We ran DFT-r2SCAN on chalcopyrite CuBSe$_{2}$ in I$\bar{4}$2d and found that its V/N is 17 Å³ per atom. We ran DFT-r2SCAN on BaSrCeHfO6 in P-1 and found that its V/N is 15 Å³ per atom. We ran DFT-r2SCAN on orthorhombic Ag$_{4}$As$_{2}$O$_{5}$ in Pnna and found that its V/N is 16 Å³ per atom. When orthorhombic HfMnGe in Pnma is calculated with DFT-r2SCAN, the V/N is 16 Å³ per atom. When TaB in Cmcm is calculated with DFT-r2SCAN, the V/N is 11 Å³ per atom. In the lab, it shows a volume of 11.21 Å³/atom (diffraction). When orthorhombic TmNiGa in Pnma is calculated with DFT-r2SCAN, the V/N is 17 Å³ per atom. We ran DFT-r2SCAN on tetragonal Mn$_{3}$Pd$_{12}$Cd in P4/mmm and found that its V/N is 15 Å³ per atom. When orthorhombic PdAu$_{3}$In in Cmcm is calculated with DFT-r2SCAN, the V/N is 18 Å³ per atom. We ran r2SCAN+rVV10 on tetragonal CoGa$_{2}$ in I4/mcm and found that its V/N is 14 Å³ per atom. We ran HSE06+D3 on tetragonal CuBe$_{2}$GaTe$_{4}$ in I$\bar{4}$2m and found that its V/N is 24 Å³ per atom. We ran DFT-r2SCAN on tetragonal Ti$_{8}$Nb in I4/mmm and found that its V/N is 17 Å³ per atom. When orthorhombic BaICl in Pnma is calculated with r2SCAN+rVV10, the V/N is 40 Å³ per atom.